Calculations on trigonal intermetallic Ta₂Pt₃ (P3m1) (at a pressure of 12 GPa) with r2SCAN yield a cell length a of 2.811 Å, a c of 22.85 Å, a calculated density of 20.12 g/cm³, a mean distance to the closest neighbouring atom of 2.734 Å and an avg. NN distance at the Ta site (12 neighbors) of 2.811 Å.

Calculations on monoclinic ordered W₀.₆Mo₀.₄N (Cm) with LDA (remark: doubtful: it includes the strain energy of another functional's geometry) yield a formation energy per atom of -0.6 eV per atom.

With r²SCAN+rVV10+SOC, we obtain for hexagonal OsO₂F₄ (P6₁) ((0001) plane strained biaxially by +1.5%) a volume per atom of 13 Å³/atom.

Calculations on NiAgGe2 (P21/m) with PBEsol yield a mean density of states in a window of roughly ±0.2 eV centred on EF of 0.367 states/eV per atom.

With rSCAN, we obtain for L12 TaCo3 (Pm-3m) a volume per atom of 12 Å³/atom. In the lab, it shows a volume of 12.36 Å³/atom (diffraction).

With PBEsol+SOC, we obtain for rhombohedral intermetallic HfZn₃Ga₃ (R3̄m) a calculated bandgap energy of 0.0 eV.

Calculations on monoclinic potassium telluride K₂Te₅ (C2/m) with r2SCAN yield a calculated bandgap energy of 0.3 eV.

With r2SCAN, we obtain for trigonal Gd₂CN₂O₂ (P3̄m1) a calculated bandgap energy of 4.0 eV.